Nd2Te4O11 (C2/c): theory against experiment

Volume
- calculated, r²SCAN: 15.49 Å³/atom
- calculated, HSE: 15.69 Å³/atom
- measured: 15.18 Å³/atom (diffraction)